DFT results

When AgBi₂CuO₄ (#12) is calculated with r2SCAN+rVV10 (remark: doubtful), the hole mass (harmonic mean over directions) is 2.361 m_e. When YSc3In2N6 (P3m1) is calculated with PBEsol, the lowest optical phonon at the zone centre (negative if imaginary) is 76.40 cm⁻¹. When Li2InGaSe4 (I-42m) is calculated with r²SCAN (remark: without LO-TO splitting), the top optical phonon is 355 cm⁻¹. We ran LDA on open-framework Si (Si24) (Cmcm) (+0.8% uniaxial strain along [010]) and found that its volume is 21 Å³ per atom. Experiment gives unstrained Si (Fd-3m) a volume of 20.02 Å³/atom (300 K, diffraction). We ran TM on ordered MgS₀.₂₅Te₀.₅Se₀.₂₅ (#6) and found that its volume is 28 Å³ per atom. When Cu₂MgSi₂Sr (#164) is calculated with PET-OMAD-S (machine-learned potential), the volume is 18 Å³ per atom. We ran r²SCAN on AlGaMgSSeTe₂ (#1) ((010)-plane biaxial strain: +0.5%) and found that its volume is 28 Å³ per atom. When K₂O₆RuSc (#225) is calculated with PET-OMAD-S (machine-learned potential), the longitudinal speed of sound in a polycrystal is 7.571 km/s, the transverse speed of sound in a polycrystal is 4.329 km/s and the elastic Debye temperature is 618.2 K. We ran SCAN on Hf2AlO (P63/mmc) (remark: doubtful: it includes the strain energy of another functional's geometry) and found that its energy of formation is -1.5 eV per atom. We ran PBEsol0+SOC on ordered Mg₀.₅Hg₀.₅S₀.₂₅Te₀.₇₅ (#25) (remark: without LO-TO splitting) and found that its top optical phonon is 346 cm⁻¹. When CuS (#186) is calculated with PBEsol, the volume is 17 Å³ per atom. Measurements on CuS (P63/mmc) find a volume of 17.01 Å³/atom (diffraction). We ran TM on Al₂Mg₂Se₅ (#164) (remark: doubtful: it includes the strain energy of another functional's geometry) and found that its energy of formation is -1.0 eV per atom. When HfRu2In (Fm-3m) is calculated with rev-vdW-DF2, the energy of formation is -0.4 eV per atom. We ran r2SCAN+SOC on AgAu₃Bi₂ (#139) and found that its density of states within about 0.2 eV of the Fermi level is 0.427 states/eV per atom. When ordered TiS₀.₅Se₀.₅Te (#156) is calculated with r2SCAN+rVV10, the bulk modulus is 33 GPa. When Ga (#63) is calculated with PET-OMAD-S (machine-learned potential), the lowest optical phonon at the zone centre (negative if imaginary) is 39.64 cm⁻¹. We ran evGW0@PBEsol on CaPbF6 (Fm-3m) (at 8 GPa) and found that its calculated smallest direct gap is 8.500 eV. We ran PBEsol on Mo₂TaTi (#47) (remark: without LO-TO splitting) and found that its top optical phonon is 291 cm⁻¹. When Rh₅Ta (#189) is calculated with PET-MAD-S 1.6 (machine-learned potential), the shear modulus (Hill average) is 113.1 GPa, the Young's modulus (Hill average) is 294.7 GPa, the elastic constant C11 is 400.8 GPa, the elastic constant C12 is 176.1 GPa, the elastic constant C13 is 156.5 GPa and the elastic constant C33 is 461.8 GPa. We ran rigid-ion Morse (force field) on Ba₃MgO₄ (#221) and found that its bulk modulus is 62 GPa. When Au₃GeLa₄ (#25) is calculated with PBEsol, the lattice constant a is 4.132 Å, the lattice constant b is 4.576 Å, the lattice constant c is 11.26 Å, the density is 9.508 g/cm³, the mean distance to the nearest neighbour is 3.041 Å and the mean distance from Au to its 9 nearest neighbours is 3.129 Å. We ran PBEsol on In₃Rh₄V₄Zn (#107) and found that its volume is 16 Å³ per atom. When AsCaNa₃Sb₂Sr₂ (#38) is calculated with PBEsol, the hole mass (harmonic mean over directions) is 0.233 m_e, the shear modulus (Hill average) is 24.70 GPa, the Young's modulus (Hill average) is 59.64 GPa, the highest zone-centre vibration of the computed cell is 213.0 cm⁻¹, the energy of mixing from Na3Sr3AsSb2 and Na3Ca3AsSb2 in the P-62m structure is 1.278 meV/atom and the Poisson's ratio (Hill average) is 0.207. We ran PET-MAD-S 1.6 (machine-learned potential) on SeTe₅Zn₆ (#25) and found that its shear modulus (Hill average) is 24.58 GPa, its Young's modulus (Hill average) is 63.10 GPa, its Poisson's ratio (Hill average) is 0.284, its longitudinal speed of sound in a polycrystal is 3.820 km/s, its transverse speed of sound in a polycrystal is 2.099 km/s and its elastic Debye temperature is 230.7 K. We ran LDA on ordered Ge₀.₅Si₀.₅C (#160) and found that its calculated smallest direct gap is 2.700 eV. We ran LDA (VWN) on ordered AlTe₀.₅S₀.₅ (#12) and found that its calculated band gap is 1.0 eV. When B₃PSb₂ (#156) is calculated with HSE06, the calculated band gap is 1.0 eV. When RbTaSe2 (P-6m2) is calculated with r²SCAN (remark: without LO-TO splitting), the top optical phonon is 258 cm⁻¹. We ran rVV10 on HfMoSe₂Te₂ (#187) and found that its volume is 26 Å³ per atom. When WVSi2 (P4mm) is calculated with r²SCAN, the resistivity from phonons at 300 K (in the basal plane) is 15.02 μΩ cm, the resistivity from phonons at 300 K (along c) is 78.79 μΩ cm, the electron-phonon coupling constant λ is 0.303 and the electrons' mean free path at 300 K is 8.306 nm. When Li2AgInCl6 (R3) is calculated with HSE06, the calculated band gap is 3.7 eV. We ran PBEsol on SrYAg2 (P4/mmm) and found that its resistivity times mean free path, ρλ (in the basal plane) is 11.08 10⁻¹⁶ Ω m², its resistivity times mean free path, ρλ (along c) is 13.28 10⁻¹⁶ Ω m², its Poisson's ratio (Hill average) is 0.294, its longitudinal speed of sound in a polycrystal is 3.501 km/s, its transverse speed of sound in a polycrystal is 1.891 km/s and its elastic Debye temperature is 213.3 K.